NaAu4Ga2 (P21/c): theory against experiment

### Volume
| source | value | notes |
|---|---|---|
| expt. | 18.04 Å³/atom | 293 K, diffraction |
| r²SCAN | 18.31 Å³/atom | calculated |
| r2SCAN+rVV10 | 17.99 Å³/atom | calculated |